Calculated properties

Q: What does r²SCAN+D3(BJ) give for 2H-SnS2 (P-3m1) (-1% uniaxial strain along [1-100])?
A: The minimum optical phonon frequency ω_min at the Γ point (imaginary modes negative) is 207.3 1/cm, the directionally averaged lattice thermal conductivity κ_L at room temperature is 12.11 W m-1 K-1, the lattice contribution to the thermal conductivity normal to the c axis at room temperature is 16.93 W m-1 K-1, the c-axis phonon thermal conductivity κ_ph at room temperature is 2.485 W m-1 K-1 and the directionally averaged lattice thermal conductivity at room temperature without isotope scattering is 12.39 W m-1 K-1.
Experiment gives SnS2 (P-3m1) a thermal conductivity of 3.45 W/(m K) (nanostructure, 16 nm, in the basal plane, 295 K, microfabricated thermoelectric measurement platform).

Q: What does DFT (r2SCAN) give for Mg4ZnS4Te (Imm2)?
A: The theoretical density is 2.904 g/cm³, the average distance from each atom to its closest neighbor is 2.466 Å, the length of lattice vector a is 4.086 Å, the b-axis lattice constant is 4.086 Å, the c lattice constant is 28.67 Å and the avg. NN distance at the Mg site (4 neighbors) is 2.529 Å.